Calculated properties

Compound	Symmetry	Method	r²SCAN bandgap including SOC [eV]	experiment
lutetium aluminum garnet (Al5Lu3O12)	-	r²SCAN + spin-orbit coupling	5.18	optical gap 7.5 eV (garnet, Ce3+-activated phosphor host)
CsH2F	Pmmn	r²SCAN + spin-orbit coupling	5.43	-
NbFrF6	P42/mcm	r²SCAN + spin-orbit coupling	5.93	-
BeNaKH4	P63	r²SCAN + spin-orbit coupling	4.91	-
C13H17FO2	C2	r²SCAN + spin-orbit coupling	4.39	-
AlCa2GeAs	P21/m	r²SCAN + spin-orbit coupling	0.15	-
RaAs2F12	P1	r²SCAN + spin-orbit coupling	6.42	-
Rb5Cs2O2Cl3	I4/mmm	r²SCAN + spin-orbit coupling	1.21	-
Pa2O5	C2/c	r²SCAN + spin-orbit coupling	2.70	-
CaSbO2I	Cmcm	r²SCAN + spin-orbit coupling	3.02	-
MgTl2CsCl5	Immm	r²SCAN + spin-orbit coupling	3.90	-
MoTaKO6	P3	r²SCAN + spin-orbit coupling	3.56	-
ZrCaGeO5	P-1	r²SCAN + spin-orbit coupling	4.53	-
SiPI	Pca21	r²SCAN + spin-orbit coupling	2.15	-
Sr2SeS	P4/mmm	r²SCAN + spin-orbit coupling	2.65	-
CdAlRhO4	P4122	r²SCAN + spin-orbit coupling	1.94	-
SnS2O8	P21/c	r²SCAN + spin-orbit coupling	3.75	-
In2Tl3NaBr6	C2/m	r²SCAN + spin-orbit coupling	1.93	-
ZrSc2Na2S6	C2/m	r²SCAN + spin-orbit coupling	1.78	-
AlGaHgTe2Se2	C2	r²SCAN + spin-orbit coupling	0.95	-
MoWS4	P-3m1	r²SCAN + spin-orbit coupling	0.96	MoWS4 (alloy, P63/mmc): band gap 1.4 eV (photoluminescence at ambient conditions)
Tl2BaTiF8	P2/m	r²SCAN + spin-orbit coupling	3.12	-
Li8P2S	Immm	r²SCAN + spin-orbit coupling	1.81	-
Ce3NaRb3Se8	R-3m	r²SCAN + spin-orbit coupling	0.69	-
BaAlBO3F2	P-62c	r²SCAN + spin-orbit coupling	7.20	optical gap 7.52 eV (UV absorption edge)
BiOS	I4/mmm	r²SCAN + spin-orbit coupling	0.51	-
C20H24N2O6	P-1	r²SCAN + spin-orbit coupling	2.92	-
CaAl2Si2O8	P-1	r²SCAN + spin-orbit coupling	5.52	-
C11H8Br3HgN3O	C2/m	r²SCAN + spin-orbit coupling	2.20	-
KBr4	P-1	r²SCAN + spin-orbit coupling	1.92	-
U2KCsO7	P4/mmm	r²SCAN + spin-orbit coupling	1.31	-
In2MgF4	C2/c	r²SCAN + spin-orbit coupling	1.49	-